Relaxed structures from a DFT study of interstitial Co in MgAl2O4 (Fd-3m)

They can include metastable forms and reference structures, such as a clean host or a free molecule. Learned potentials proposed many of the starting structures, and made any amorphous part.

A periodic cell (Al24CoMg12O48, charge -1), relaxed in HSE06 with forces of up to 0.11 eV/Å left:
85
Lattice="-8.0847 -4.0424 4.0424 -4.0424 4.0424 8.0847 -4.0424 8.0847 -4.0424" pbc="T T T"
Al -4.009 6.066 -2.045
O -5.902 6.176 -1.964
O -5.875 7.957 -0.167
O -9.972 3.961 -0.101
Al -6.044 6.096 -0.061
O -4.106 6.17 -0.138
Al -2.05 1.977 -0.036
Al -8.061 4.075 -0.013
O -6.14 4.225 0.037
O -3.931 1.879 0.088
O -7.949 5.96 0.096
Mg -7.09 0.991 0.984
Mg -11.082 5.142 0.982
Mg -6.832 9.029 1.092
O -3.852 0.024 1.797
O -2.097 1.853 1.83
Al -1.967 -0.016 1.935
O -10.189 1.909 1.896
O -6.029 2.311 1.9
Al -5.989 4.146 1.911
O -7.947 4.189 1.903
O -6.135 5.998 1.867
Al -8.08 6.081 2.019
O -8.178 -0.122 2.15
Al -4.042 1.915 2.096
O -12.171 3.935 2.092
O -4.123 3.936 2.126
Al -10.252 8.039 2.133
O -9.975 6.106 2.249
O -8.117 7.945 2.167
Mg -5.03 -0.982 2.994
Mg -9.142 3.086 2.988
Mg -5.027 7.061 3.044
Al -6.37 2.237 3.701
O -8.276 -1.985 3.899
O -10.015 -0.138 3.907
O -3.649 2.222 3.919
O -5.942 3.983 3.872
Al -12.092 4.037 4.015
Al -3.967 4.022 4.039
O -8.152 6.164 3.963
O -9.98 7.923 3.996
Al -8.054 8.072 4.044
Al -8.125 -0.101 4.088
O -8.07 1.887 4.131
Al -10.072 6.041 4.089
O -7.933 9.983 4.138
O -10.209 4.142 4.185
O -12.015 5.946 4.173
O -6.126 8.205 4.153
O -6.339 -0.373 4.364
Co -4.947 0.904 4.367
Mg -11.091 0.995 5.039
Mg -11.111 9.124 5.017
Mg -7.065 5.032 5.067
O -3.923 4.137 5.941
O -7.946 8.196 5.945
O -8.133 0.066 6.005
O -12.025 4.16 5.957
O -10.202 5.942 5.978
Al -8.139 1.971 6.12
Al -10.115 4.026 6.08
Al -12.094 6.087 6.077
O -5.957 6.177 6.132
O -6.344 1.806 6.233
O -10.032 2.137 6.186
O -8.212 3.906 6.154
O -13.975 6.212 6.215
O -12.207 8.002 6.173
Mg -5.038 2.955 7.009
Mg -9.217 -1.091 7.128
Mg -9.069 7.075 7.079
O -8.261 2.137 8.009
O -10.01 3.935 7.968
Al -8.061 4.02 8.048
O -12.212 6.204 7.981
Al -10.116 2.038 8.115
O -6.147 4.118 8.104
Al -14.118 6.086 8.091
O -10.158 0.181 8.225
O -12.015 1.905 8.204
O -10.235 1.924 10.022
Al -10.085 0.032 10.115
Al -12.135 1.997 10.109
Al -14.127 4.034 10.099

A periodic cell (Al24CoMg12O48, charge +5, net moment 2 μB), relaxed in HSE06 with forces of up to 0.10 eV/Å left:
85
Lattice="-8.0847 -4.0424 4.0424 -4.0424 4.0424 8.0847 -4.0424 8.0847 -4.0424" pbc="T T T"
Al -2.05 4.064 -2.005
Al -4.051 6.113 -2.01
O -6.03 6.233 -1.9
O -9.956 3.933 -0.096
O -4.2 6.269 -0.101
O -6.309 8.025 -0.089
Al -2.086 2.05 0.011
Al -8.072 3.91 0.012
Al -6.025 6.035 0.029
O -4.009 1.874 0.142
O -6.21 4.192 0.092
O -7.984 6.201 0.089
Mg -7.038 0.955 1.043
Mg -11.086 5.083 0.987
Mg -7.649 9.902 1.808
O -10.261 1.946 1.903
O -2.19 1.929 1.916
O -7.97 4.167 1.868
O -6.176 5.946 1.896
O -8.142 7.993 1.879
Al -2.007 0.073 2.012
Al -4.068 2.073 1.99
Al -6.064 4.046 2.019
Al -8.061 6.019 2.049
Al -10.123 8.019 2.027
O -5.953 2.145 2.142
O -9.94 6.163 2.122
Mg -4.481 -1.81 2.232
O -8.233 -0.08 2.18
O -3.986 0.099 2.161
O -4.159 3.925 2.171
O -12.287 3.982 2.166
Mg -9.049 2.994 3.004
Mg -5.092 7.137 2.996
O -9.866 7.948 3.848
O -8.246 -1.91 3.944
O -10.094 -0.096 3.946
O -4.145 1.892 3.95
O -5.919 3.9 3.947
O -8.12 6.217 3.896
Al -8.26 -0.026 4.049
Co -4.043 0.004 4.041
Al -6.104 2.057 4.01
Al -11.955 4.075 4.031
Al -4.057 4.182 4.027
Al -10.044 6.042 4.027
O -7.986 9.995 3.994
O -5.818 0.067 4.128
O -7.929 1.823 4.139
O -10.121 4.145 4.134
O -11.968 5.959 4.136
Al -8.036 8.069 4.16
O -6.189 8.222 4.173
Mg -7.05 5.06 5.033
Mg -10.93 8.979 4.957
Mg -11.166 1.056 5.077
O -7.927 0.068 5.915
O -6.099 1.859 5.938
O -3.951 3.947 5.918
O -11.982 4.129 5.901
O -10.188 5.96 5.921
Al -8.078 1.979 6.048
Al -10.08 4.027 6.043
Al -12.097 6.006 6.04
O -8.028 8.263 5.982
O -8.144 3.872 6.141
O -9.953 2.104 6.178
O -13.93 6.223 6.187
O -5.984 6.174 6.202
O -12.221 8.188 6.206
Mg -9.128 -1.034 7.094
Mg -9.122 7.074 7.089
Mg -5.242 3.156 7.167
O -9.983 3.912 7.95
Al -8.136 4.065 7.962
O -12.178 6.135 7.956
Al -10.171 2.015 8.052
O -8.186 2.14 8.128
Al -14.086 6.076 8.114
O -10.258 0.117 8.177
O -12.079 1.957 8.209
O -6.306 4.186 8.275
O -10.327 1.869 9.978
Al -10.107 0.004 10.104
Al -12.159 2.086 10.126

A periodic cell (Al24CoMg12O48, charge +5, net moment 2 μB), relaxed in DD-RSH-CAM with forces of up to 0.12 eV/Å left:
85
Lattice="-8.0847 -4.0424 4.0424 -4.0424 4.0424 8.0847 -4.0424 8.0847 -4.0424" pbc="T T T"
Al -4.052 6.087 -2.036
O -5.998 6.188 -1.945
O -9.957 3.936 -0.095
O -4.165 6.211 -0.141
O -6.039 7.957 -0.143
Al -2.087 2.043 -0.007
Al -8.067 3.98 0.006
Al -5.976 5.996 -0.002
O -4.004 1.877 0.112
O -6.177 4.161 0.1
O -7.937 6.096 0.098
Co -7.844 8.04 0.053
Mg -7.05 0.989 1.024
Mg -11.099 5.075 0.978
O -10.269 1.925 1.873
O -2.187 1.921 1.908
Al -4.054 2.056 1.927
O -7.948 4.145 1.887
O -6.159 5.925 1.89
Mg -7.654 9.884 1.925
Al -1.974 0.035 1.981
Al -6.047 4.065 1.994
O -8.131 7.971 2.006
O -3.946 0.085 2.087
O -12.264 3.944 2.109
Al -8.051 6 2.057
O -9.948 6.163 2.107
Al -10.121 7.984 2.085
O -8.23 -0.046 2.207
O -5.926 2.138 2.197
O -4.169 3.909 2.18
Mg -4.479 -1.811 2.253
Mg -9.156 3.048 2.98
Mg -5.094 7.119 2.999
O -8.243 -1.864 3.949
O -10.119 -0.108 3.937
O -3.883 2.003 3.946
O -8.153 6.176 3.903
O -9.901 7.919 3.867
Al -6.338 2.164 3.963
O -5.929 3.903 3.959
Al -12.093 4.062 4.032
Al -4.056 4.173 4.046
Al -10.076 6.01 4.037
O -7.981 9.982 3.97
Al -8.331 0.001 4.071
O -10.206 4.144 4.149
O -11.988 5.96 4.147
Al -8.035 8.042 4.078
O -5.822 0.354 4.223
O -8.066 1.87 4.171
O -6.178 8.222 4.164
Mg -10.951 8.962 4.964
Mg -11.186 1.042 5.075
Mg -7.076 5.069 5.066
O -6.015 1.826 5.823
O -7.931 0.11 5.921
O -3.931 3.918 5.917
O -12.004 4.134 5.919
O -10.21 5.943 5.926
O -8.011 8.238 5.918
Al -10.123 4.031 6.048
Al -12.11 5.994 6.046
Al -8.19 1.985 6.088
Al -14.15 8.089 6.071
Al -6.114 8.109 6.052
O -10.012 2.108 6.206
O -8.161 3.848 6.172
O -13.93 6.235 6.197
O -5.961 6.187 6.197
O -12.245 8.216 6.206
Mg -9.114 7.075 7.045
Mg -9.13 -1.034 7.101
Mg -5.212 3.173 7.168
O -9.99 3.906 7.965
Al -8.138 4.052 8.026
O -12.179 6.179 7.951
Al -10.192 2.022 8.072
O -8.192 2.122 8.086
Al -14.064 6.087 8.113
O -10.265 0.128 8.182
O -12.084 1.943 8.24
O -6.286 4.2 8.243
O -10.331 1.878 9.986
Al -12.151 2.143 10.137

A periodic cell (Al24CoMg12O48, charge +2, net moment 3 μB), relaxed in DD-RSH-CAM with forces of up to 0.11 eV/Å left:
85
Lattice="-8.0847 -4.0424 4.0424 -4.0424 4.0424 8.0847 -4.0424 8.0847 -4.0424" pbc="T T T"
Al -4.017 6.077 -2.03
O -5.905 6.178 -1.961
Al -6.01 8.093 -2.033
O -5.885 7.931 -0.168
O -9.954 3.974 -0.124
O -4.12 6.174 -0.137
Al -2.06 2.057 0.019
Al -8.066 4.042 -0.024
Al -5.987 6.031 -0.032
O -3.979 1.904 0.136
O -6.182 4.178 0.088
O -7.96 6.081 0.081
Co -7.758 8.212 0.119
Mg -7.082 1.016 1.004
Mg -11.093 5.064 1.009
O -10.221 1.926 1.876
O -2.164 1.917 1.915
O -7.973 4.175 1.872
O -6.177 5.948 1.876
Mg -7.732 9.955 1.86
O -3.961 0.107 2.045
Al -4.061 2.05 2
Al -6.073 4.052 2.007
Al -8.071 6.043 2.029
Al -10.143 8.061 2.042
O -8.2 -0.122 2.137
O -5.96 2.141 2.14
O -12.217 3.926 2.093
O -4.169 3.92 2.14
O -9.964 6.192 2.123
O -8.184 8.026 2.082
Mg -5.247 -1.153 2.897
Mg -9.089 3.036 3.018
Mg -5.079 7.103 2.993
O -8.212 -1.927 3.916
O -10.006 -0.11 3.92
O -5.963 3.919 3.918
O -8.176 6.199 3.901
O -9.962 7.974 3.912
Al -8.109 -0.014 4.037
Al -6.115 2.044 4.018
O -4.174 2.094 3.972
Al -12.099 4.054 4.041
Al -4.067 4.069 4.014
Al -10.097 6.061 4.039
O -7.957 10.012 3.991
O -6.119 0.101 4.147
O -10.195 4.16 4.145
O -11.988 5.955 4.142
Al -8.068 8.072 4.062
O -7.965 1.892 4.167
O -6.172 8.215 4.157
Mg -7.09 5.052 5.037
Mg -11.093 9.087 5.036
Mg -11.119 1.01 5.055
O -7.962 0.116 5.943
O -3.964 3.983 5.947
O -11.993 4.158 5.94
O -10.2 5.95 5.938
O -7.968 8.228 5.925
O -6.098 1.903 5.954
Al -12.112 6.058 6.042
Al -14.107 8.082 6.046
Al -8.109 2.02 6.075
Al -10.109 4.046 6.053
O -9.998 2.132 6.175
O -8.193 3.918 6.185
O -13.987 6.217 6.201
O -5.975 6.159 6.191
O -12.225 8.004 6.167
Mg -9.113 -1.032 7.092
Mg -9.1 7.086 7.055
Mg -5.248 3.155 7.208
Al -10.147 1.997 8.044
O -8.206 2.136 7.986
O -10.007 3.905 7.992
O -12.211 6.194 7.963
Al -8.144 4.046 8.087
Al -14.078 6.087 8.1
O -10.251 0.103 8.18
O -12.076 1.886 8.198
O -6.281 4.211 8.269
O -10.332 1.828 9.934
Al -12.192 2.013 10.09
Al -14.148 4.049 10.094

A periodic cell (Al24CoMg12O48, charge +1, net moment 2 μB), relaxed in DD-RSH-CAM with forces of up to 0.13 eV/Å left:
85
Lattice="-8.0847 -4.0424 4.0424 -4.0424 4.0424 8.0847 -4.0424 8.0847 -4.0424" pbc="T T T"
Al -4.025 6.077 -2.034
O -5.914 6.17 -1.969
Al -6.035 8.095 -2.017
O -5.863 7.915 -0.182
O -9.961 3.96 -0.121
O -4.117 6.158 -0.145
Al -2.054 2.052 0.015
Al -8.062 4.057 -0.014
Al -6.015 6.056 -0.028
O -3.965 1.926 0.123
O -6.171 4.172 0.095
O -7.967 5.989 0.086
Co -7.797 8.237 0.138
Mg -7.079 1.014 1.002
Mg -11.097 5.062 1
Mg -7.682 9.873 1.78
O -3.963 0.117 1.948
O -10.219 1.923 1.879
O -2.16 1.924 1.909
O -7.973 4.167 1.89
O -6.18 5.948 1.885
Al -4.061 2.045 2.011
Al -6.075 4.055 2.004
Al -8.075 6.057 2.019
Al -10.137 8.057 2.044
O -8.202 -0.117 2.136
O -5.968 2.145 2.13
O -12.21 3.92 2.077
O -4.172 3.939 2.127
O -9.981 6.181 2.128
O -8.213 7.987 2.147
Mg -5.183 -1.113 2.931
Mg -9.093 3.039 3.024
Mg -5.079 7.1 2.992
O -8.211 -1.919 3.915
O -9.993 -0.108 3.916
O -4.196 2.16 3.938
O -5.978 3.941 3.916
O -8.193 6.18 3.919
O -9.989 7.963 3.931
Al -8.094 -0.005 4.041
Al -6.105 2.049 4.013
Al -12.121 4.042 4.033
Al -4.071 4.063 4.008
Al -10.103 6.054 4.041
Al -8.081 8.062 4.05
O -7.953 10.003 3.996
O -11.99 5.948 4.145
O -6.167 0.109 4.153
O -7.969 1.908 4.174
O -10.209 4.154 4.15
O -6.171 8.208 4.157
Mg -11.114 1.009 5.048
Mg -7.095 5.054 5.048
Mg -11.107 9.088 5.041
O -3.95 4.003 5.949
O -11.992 4.154 5.943
O -10.206 5.946 5.945
O -7.968 8.222 5.915
O -7.97 0.118 5.957
O -6.101 1.905 5.955
Al -12.115 6.056 6.045
Al -8.103 2.021 6.077
Al -10.109 4.043 6.057
Al -14.108 8.092 6.056
O -9.999 2.131 6.177
O -8.193 3.92 6.192
O -13.978 6.22 6.209
O -5.965 6.167 6.183
O -12.226 7.993 6.168
Mg -9.117 -1.035 7.1
Mg -9.1 7.092 7.054
Mg -5.211 3.143 7.199
O -8.203 2.137 7.98
O -10.007 3.911 7.982
O -12.214 6.196 7.968
Al -10.134 2.008 8.056
Al -8.129 4.057 8.102
Al -14.086 6.083 8.101
O -10.244 0.116 8.188
O -12.062 1.888 8.201
O -6.252 4.214 8.249
O -10.302 1.854 9.955
Al -12.173 2.016 10.095
Al -14.146 4.05 10.091

A periodic cell (Al24CoMg12O48, net moment 1 μB), relaxed in DD-RSH-CAM with forces of up to 0.15 eV/Å left:
85
Lattice="-8.0847 -4.0424 4.0424 -4.0424 4.0424 8.0847 -4.0424 8.0847 -4.0424" pbc="T T T"
Al -4.022 6.05 -2.058
O -5.924 6.175 -1.955
O -4.115 6.162 -0.155
O -5.878 7.934 -0.182
Al -2.023 1.977 -0.054
O -9.968 3.938 -0.107
Al -6.043 6.075 -0.067
Al -8.064 4.059 -0.016
O -6.142 4.201 0.048
O -3.914 1.889 0.088
O -7.954 5.954 0.102
Mg -7.085 0.995 0.969
Mg -11.109 5.08 0.977
Mg -6.762 9.008 1.08
O -2.073 1.861 1.801
O -6.135 5.995 1.84
O -3.927 0.126 1.908
O -10.205 1.893 1.879
O -7.932 4.164 1.895
Al -5.976 4.153 1.894
Al -1.985 -0.014 1.96
Al -3.956 2.024 2.006
O -5.963 2.247 1.967
Al -8.069 6.069 2.009
O -8.177 -0.124 2.139
O -12.191 3.91 2.099
O -4.11 3.946 2.1
Al -10.325 7.938 2.148
O -8.126 7.946 2.139
O -9.993 6.097 2.216
Mg -9.177 3.081 2.965
Mg -5.023 7.041 3.045
Mg -5.067 -1.007 3.059
Al -6.447 2.356 3.678
O -3.606 2.205 3.837
O -5.955 4.059 3.814
O -8.252 -1.984 3.887
O -10.001 -0.143 3.89
O -8.171 6.165 3.923
Al -12.091 4.021 4.016
Al -3.949 4.028 4.026
O -9.997 7.881 3.982
Al -8.064 8.07 4.026
Al -8.125 -0.098 4.068
O -8.08 1.908 4.131
Al -10.081 6.016 4.085
O -6.14 8.194 4.139
O -7.945 9.971 4.134
O -10.215 4.135 4.18
O -12.019 5.927 4.17
O -6.323 -0.253 4.329
Co -4.98 1.233 4.742
Mg -11.064 1.015 5.019
Mg -11.109 9.097 5.024
Mg -7.082 5.065 5.059
O -3.927 4.123 5.924
O -7.95 8.184 5.924
O -8.135 0.057 5.987
O -12.023 4.146 5.95
O -10.2 5.918 5.969
Al -8.122 1.97 6.139
Al -10.104 4.015 6.078
Al -12.088 6.071 6.075
O -5.945 6.169 6.136
Al -14.122 8.105 6.074
O -10.004 2.136 6.196
O -8.19 3.897 6.169
O -13.966 6.207 6.214
O -12.206 7.981 6.183
O -6.314 1.723 6.253
Mg -9.22 -1.092 7.133
Mg -5.063 2.97 7.05
Mg -9.068 7.07 7.059
O -8.242 2.149 8.027
O -9.995 3.932 7.969
O -12.213 6.197 7.973
Al -10.1 2.036 8.121
Al -8.085 4.029 8.085
Al -14.123 6.067 8.083
O -10.153 0.185 8.236
O -11.991 1.896 8.206
O -6.192 4.111 8.156
O -10.234 1.914 10.026
Al -12.126 1.995 10.1
Al -14.128 4.029 10.084

A periodic cell (Al24CoMg12O48, charge +5, net moment 6 μB), relaxed in HSE06 with forces of up to 0.13 eV/Å left:
85
Lattice="-8.0847 -4.0424 4.0424 -4.0424 4.0424 8.0847 -4.0424 8.0847 -4.0424" pbc="T T T"
Al -4.047 6.088 -2.043
O -6.02 6.206 -1.931
O -9.963 3.937 -0.096
O -4.175 6.219 -0.14
O -6.042 8.003 -0.116
Al -2.093 2.055 -0.012
Al -8.069 3.981 0.012
Al -5.988 5.99 0.007
Co -7.842 8.058 0.045
O -4.003 1.887 0.112
O -6.176 4.155 0.095
O -7.951 6.085 0.104
Mg -7.06 0.978 1.019
Mg -11.099 5.07 0.981
O -10.259 1.932 1.883
O -2.186 1.93 1.926
Al -4.071 2.058 1.939
O -7.949 4.137 1.895
O -6.152 5.929 1.892
Mg -7.667 9.883 1.887
Al -1.978 0.047 1.983
Al -6.05 4.057 1.996
O -8.131 7.965 2.014
O -3.963 0.1 2.067
O -12.265 3.949 2.11
Al -8.05 6 2.053
O -9.949 6.147 2.108
Al -10.12 7.969 2.074
O -8.222 -0.058 2.2
O -5.945 2.13 2.172
O -4.169 3.919 2.161
Mg -4.469 -1.799 2.266
Mg -9.137 3.038 2.989
Mg -5.089 7.118 3.001
O -10.115 -0.1 3.939
O -3.937 2.031 3.927
O -8.15 6.169 3.906
O -9.9 7.919 3.865
O -8.242 -1.879 3.958
Al -6.305 2.139 3.954
O -5.93 3.897 3.957
Al -12.084 4.07 4.036
Al -4.053 4.152 4.032
Al -10.071 6.009 4.039
O -7.993 9.996 3.977
Al -8.306 -0.005 4.068
O -10.196 4.135 4.148
O -11.984 5.967 4.141
Al -8.033 8.044 4.073
O -5.84 0.317 4.225
O -8.052 1.868 4.175
O -6.172 8.219 4.158
Mg -10.948 8.958 4.963
Mg -11.188 1.049 5.067
Mg -7.073 5.062 5.061
O -5.996 1.831 5.837
O -7.931 0.104 5.931
O -3.945 3.961 5.929
O -12.007 4.132 5.924
O -10.203 5.948 5.932
O -8.023 8.239 5.925
Al -10.121 4.032 6.049
Al -12.108 6.007 6.046
Al -8.189 1.981 6.092
Al -14.147 8.089 6.074
Al -6.108 8.11 6.052
O -10.018 2.103 6.199
O -8.149 3.852 6.169
O -13.941 6.224 6.186
O -5.97 6.181 6.191
O -12.235 8.194 6.199
Mg -9.11 7.074 7.048
Mg -9.121 -1.029 7.107
Mg -5.203 3.188 7.182
O -9.994 3.91 7.966
Al -8.139 4.055 8.032
O -12.18 6.173 7.953
Al -10.192 2.027 8.071
O -8.177 2.111 8.084
Al -14.072 6.082 8.112
O -10.255 0.121 8.187
O -12.083 1.94 8.226
O -6.284 4.21 8.249
O -10.319 1.889 9.992
Al -12.155 2.104 10.131

A periodic cell (Al24CoMg12O48, charge +4, net moment 5 μB), relaxed in HSE06 with forces of up to 0.17 eV/Å left:
85
Lattice="-8.0847 -4.0424 4.0424 -4.0424 4.0424 8.0847 -4.0424 8.0847 -4.0424" pbc="T T T"
Al -2.037 4.066 -2.021
Al -4.044 6.089 -2.037
O -6.019 6.209 -1.936
O -9.966 3.938 -0.102
O -4.175 6.218 -0.132
O -6.077 8 -0.117
Al -2.071 2.069 0.01
Al -8.071 3.986 0.009
Al -6.003 6.016 0.007
Co -7.884 8.12 0.027
O -3.989 1.904 0.126
O -6.185 4.177 0.085
O -7.968 6.111 0.096
Mg -7.053 0.983 1.018
Mg -11.1 5.068 0.982
Mg -7.67 9.904 1.816
O -10.25 1.939 1.883
O -2.173 1.929 1.913
O -7.964 4.158 1.878
O -6.167 5.945 1.885
Al -1.982 0.06 1.985
Al -4.061 2.067 1.99
Al -6.059 4.058 2.002
Al -8.06 6.018 2.042
O -8.159 7.988 2.002
O -3.974 0.105 2.064
O -5.961 2.152 2.127
O -12.265 3.951 2.124
O -9.959 6.139 2.124
Al -10.148 7.965 2.086
O -8.211 -0.074 2.168
O -4.161 3.932 2.151
Mg -4.467 -1.788 2.257
Mg -9.087 3.019 3.004
Mg -5.082 7.102 3.008
O -8.227 -1.893 3.943
O -10.055 -0.084 3.935
O -4.164 2.014 3.949
O -5.947 3.934 3.936
O -8.141 6.177 3.905
O -9.901 7.915 3.881
Al -6.129 2.119 3.965
Al -12.068 4.061 4.04
Al -4.056 4.101 4.027
Al -10.06 6.008 4.042
O -7.988 9.997 3.982
Al -8.195 -0.001 4.052
O -11.98 5.955 4.149
Al -8.031 8.052 4.066
O -6.059 0.171 4.229
O -7.966 1.882 4.161
O -10.177 4.13 4.152
O -6.169 8.221 4.157
Mg -10.953 8.968 4.959
Mg -11.153 1.041 5.062
Mg -7.066 5.06 5.059
O -6.087 1.817 5.894
O -3.953 3.959 5.939
O -12.001 4.128 5.926
O -10.197 5.944 5.935
O -8.008 8.242 5.931
O -7.961 0.091 5.965
Al -12.107 6.009 6.05
Al -8.129 1.986 6.066
Al -10.103 4.022 6.055
O -9.984 2.106 6.19
O -8.148 3.87 6.179
O -13.945 6.223 6.183
O -5.971 6.181 6.197
O -12.232 8.188 6.196
Mg -9.136 -1.039 7.112
Mg -9.105 7.079 7.062
Mg -5.225 3.159 7.175
O -9.994 3.905 7.964
Al -8.136 4.074 8.043
O -12.182 6.174 7.95
Al -10.182 2.007 8.061
O -8.183 2.13 8.111
Al -14.077 6.083 8.105
O -10.25 0.117 8.196
O -12.075 1.917 8.218
O -6.277 4.205 8.25
O -10.314 1.883 9.993
Al -10.105 0.007 10.111
Al -12.155 2.082 10.121

A periodic cell (Al24CoMg12O48, charge +3, net moment 4 μB), relaxed in HSE06 with forces of up to 0.14 eV/Å left:
85
Lattice="-8.0847 -4.0424 4.0424 -4.0424 4.0424 8.0847 -4.0424 8.0847 -4.0424" pbc="T T T"
Al -4.027 6.092 -2.03
O -5.932 6.208 -1.925
O -9.955 3.977 -0.121
O -4.143 6.208 -0.116
O -5.965 8.001 -0.104
Al -2.069 2.064 0.014
Al -8.07 4.004 -0.023
Al -5.989 5.991 -0.017
O -3.994 1.894 0.135
O -6.186 4.162 0.083
O -7.951 6.138 0.093
Co -7.706 8.211 0.121
Mg -7.082 1.002 1.007
Mg -11.096 5.067 1.013
O -10.231 1.941 1.884
O -2.165 1.92 1.917
O -7.973 4.167 1.868
O -6.167 5.942 1.879
Mg -7.748 9.977 1.882
Al -10.11 0.012 2.015
Al -1.978 0.03 1.987
Al -4.063 2.05 1.992
Al -6.07 4.035 2.015
Al -8.065 6.032 2.034
O -8.155 8.035 2.018
O -8.201 -0.121 2.139
O -3.953 0.111 2.117
O -5.957 2.124 2.137
O -4.161 3.912 2.141
O -12.241 3.955 2.126
O -9.953 6.188 2.117
Mg -5.259 -1.171 2.892
Mg -9.074 3.024 3.015
Mg -5.082 7.113 2.992
O -8.218 -1.935 3.92
O -10.021 -0.104 3.925
O -5.951 3.901 3.926
O -8.157 6.212 3.897
O -9.946 7.99 3.903
Al -8.12 -0.022 4.036
Al -6.119 2.024 4.014
O -4.147 2.023 3.981
Al -12.041 4.064 4.042
Al -4.062 4.087 4.01
Al -10.082 6.07 4.036
O -7.979 10.029 4.005
O -6.08 0.089 4.145
O -10.169 4.159 4.133
O -11.983 5.955 4.131
Al -8.066 8.081 4.087
O -7.965 1.879 4.154
O -6.181 8.219 4.155
Mg -7.082 5.049 5.025
Mg -11.086 9.094 5.037
Mg -11.127 1.018 5.058
O -7.964 0.099 5.939
O -6.092 1.899 5.95
O -3.976 3.984 5.941
O -11.991 4.152 5.929
O -10.191 5.952 5.933
O -7.986 8.242 5.946
Al -10.098 4.043 6.048
Al -12.108 6.055 6.037
Al -14.102 8.076 6.037
Al -6.106 -0.028 6.073
Al -8.102 2.009 6.066
O -9.996 2.128 6.166
O -8.18 3.915 6.166
O -13.985 6.202 6.188
O -5.991 6.159 6.188
O -12.214 8.007 6.169
Mg -9.111 -1.031 7.087
Mg -9.098 7.075 7.054
Mg -5.271 3.169 7.193
Al -10.149 1.996 8.038
O -8.2 2.137 7.987
O -10.006 3.908 7.989
Al -8.151 4.046 8.049
O -12.208 6.175 7.964
Al -14.08 6.085 8.1
O -10.255 0.094 8.17
O -12.085 1.898 8.186
O -6.301 4.208 8.271
O -10.34 1.82 9.923
Al -12.2 2.007 10.088

A periodic cell (Al24CoMg12O48, charge -1), relaxed in HSE06 with forces of up to 0.16 eV/Å left:
85
Lattice="-8.0847 -4.0424 4.0424 -4.0424 4.0424 8.0847 -4.0424 8.0847 -4.0424" pbc="T T T"
Al -4.007 6.063 -2.049
O -5.902 6.175 -1.965
O -5.871 7.956 -0.172
O -9.973 3.956 -0.103
Al -6.044 6.093 -0.064
O -4.102 6.171 -0.143
Al -2.047 1.979 -0.037
Al -8.063 4.074 -0.017
O -6.138 4.222 0.034
O -3.927 1.882 0.09
O -7.95 5.957 0.096
Mg -7.098 0.987 0.974
Mg -11.081 5.145 0.976
Mg -6.835 9.019 1.083
O -3.854 0.037 1.804
O -2.096 1.856 1.836
Al -1.965 -0.017 1.934
O -10.189 1.906 1.892
O -6.032 2.302 1.891
Al -5.985 4.146 1.905
O -7.946 4.185 1.902
O -6.13 6 1.861
Al -8.075 6.079 2.018
Al -4.025 1.924 2.096
O -12.17 3.931 2.091
O -4.118 3.934 2.118
Al -10.261 8.023 2.147
O -8.182 -0.117 2.15
O -9.977 6.105 2.249
O -8.118 7.941 2.167
Mg -5.027 -0.952 3.013
Mg -9.147 3.083 2.983
Mg -5.028 7.061 3.043
Al -6.374 2.228 3.673
O -8.277 -1.982 3.901
O -10.014 -0.135 3.906
O -3.655 2.228 3.922
O -5.945 3.982 3.856
Al -12.09 4.037 4.015
Al -3.974 4.029 4.04
O -8.147 6.159 3.958
O -9.977 7.914 4.004
Al -8.051 8.067 4.046
Al -8.129 -0.094 4.092
O -8.07 1.889 4.135
Al -10.069 6.036 4.094
O -7.937 9.977 4.136
O -10.205 4.141 4.185
O -12.013 5.944 4.174
O -6.127 8.204 4.15
O -6.348 -0.373 4.374
Co -4.963 0.921 4.423
Mg -11.088 0.999 5.037
Mg -11.112 9.124 5.014
Mg -7.06 5.03 5.065
O -3.927 4.145 5.94
O -7.944 8.193 5.944
O -8.137 0.063 6.01
O -12.026 4.159 5.957
O -10.199 5.937 5.978
Al -8.137 1.971 6.12
Al -10.114 4.024 6.079
Al -12.097 6.085 6.073
O -5.959 6.179 6.133
O -6.344 1.795 6.249
O -10.032 2.14 6.185
O -8.205 3.904 6.154
O -13.979 6.212 6.209
O -12.206 7.999 6.171
Mg -5.035 2.952 7.003
Mg -9.223 -1.092 7.14
Mg -9.066 7.073 7.077
O -8.26 2.142 8.012
O -10.009 3.938 7.965
O -12.216 6.203 7.974
Al -10.112 2.043 8.117
Al -8.061 4.022 8.051
O -6.148 4.118 8.104
Al -14.122 6.082 8.086
O -10.158 0.186 8.23
O -12.015 1.911 8.206
O -10.234 1.929 10.025
Al -10.085 0.033 10.116
Al -12.132 2.005 10.113
Al -14.129 4.035 10.099
